With PET-MAD-S 1.6 (machine-learned potential), we obtain for orthorhombic RbAu2PSe4 (space group I222, No. 23) (+2.25% (001) biaxial strain) an average volume per atom of 30.0 Å³ per atom.
Calculations on trigonal Sb4TeSe3Cl4 (space group P3m1, No. 156) with PET-OMAD-S+D3(BJ) (machine-learned potential) yield an average volume per atom of 26.7 Å³ per atom.
Calculations on orthorhombic Hg5Se3Te2 (space group Imm2, No. 44) with SevenNet-l3i5 (machine-learned potential) yield an average volume per atom of 33.2 Å³ per atom.
Calculations on tetragonal RhPt2Cu4Ni (space group I4/mmm, No. 139) (-0.5% (001) biaxial strain) with HISS+SOC yield an average volume per atom of 12.8 Å³ per atom.
With PBEsol, we obtain for trigonal Y2Rh4In3 (space group P-3m1, No. 164) an average volume per atom of 18.2 Å³ per atom.
With r²SCAN+D3(BJ), we obtain for trigonal Hf2TaS5Te (space group P3m1, No. 156) (+1.6% (0001) biaxial strain) an average volume per atom of 23.0 Å³ per atom.
Calculations on hexagonal LaNiSb (space group P63/mmc, No. 194) with r2SCAN yield an average volume per atom of 23.8 Å³ per atom.
With rev-vdW-DF2, we obtain for orthorhombic CN2OTe2 (space group P212121, No. 19) an average volume per atom of 19.6 Å³ per atom.
With HSE06+D3, we obtain for γ-GaSe (space group R3m) an average volume per atom of 24.9 Å³ per atom. Measurements on GaSe (P63/mmc) find a volume of 24.13 Å³/atom (diffraction).
Calculations on rhombohedral Rb5CuBiSb (space group R3m, No. 160) with r2SCAN yield an average volume per atom of 41.1 Å³ per atom.
Calculations on tetragonal Pb2SnSiAs4 (space group I-4, No. 82) with r2SCAN yield an average volume per atom of 27.7 Å³ per atom.
Calculations on tetragonal Pb2SnZnTe4 (space group P4/mmm, No. 123) (under 2 GPa) with PET-OMat-S (machine-learned potential) yield an average volume per atom of 31.0 Å³ per atom.
Calculations on tetragonal Cu4CoAl5 (space group P4/mmm, No. 123) with MACE-MPA-0 (machine-learned potential) yield an average volume per atom of 12.8 Å³ per atom.
With r2SCAN, we obtain for trigonal Cd2Mg4Se3Te3 (space group P3m1, No. 156) an average volume per atom of 30.5 Å³ per atom.
With PET-OMAD-S (machine-learned potential), we obtain for InCuTiCl6 (space group P312) (-1.5% biaxial strain in the (0001) plane) an average volume per atom of 25.2 Å³ per atom.
Calculations on triclinic Sr4As2ClBr (space group P1, No. 1) with r2SCAN yield an average volume per atom of 32.3 Å³ per atom.
Calculations on tetragonal Sr2CaRuO6 (space group I4/m, No. 87) (-2.4% (001) biaxial strain) with r2SCAN yield an average volume per atom of 13.1 Å³ per atom.
With GFN1-xTB (tight binding), we obtain for orthorhombic Nb2WMoSe8 (space group Pmm2, No. 25) an average volume per atom of 18.5 Å³ per atom.
Calculations on Nb4W5 (space group I4/mmm) (+3.6% uniaxial strain along [110]) with HSE06 yield an average volume per atom of 16.7 Å³ per atom.
With HSE06, we obtain for tetragonal Fe2AgAl3 (space group P4/mmm, No. 123) an average volume per atom of 13.2 Å³ per atom.
With rev-vdW-DF2, we obtain for cubic Au2CuSn (space group Fm-3m, No. 225) (under 6 GPa) an average volume per atom of 17.5 Å³ per atom.
Calculations on orthorhombic HfCo5 (space group Cmmm, No. 65) with r2SCAN yield an average volume per atom of 12.2 Å³ per atom.
With LDA+SOC, we obtain for hexagonal CaAgBi (space group P63mc, No. 186) (under 4 GPa) an average volume per atom of 23.1 Å³ per atom.
With rev-vdW-DF2, we obtain for GeS2 (space group Pa-3) an average volume per atom of 18.2 Å³ per atom. Experiment gives GeS2 (I-42d) a volume of 22.88 Å³/atom (diffraction).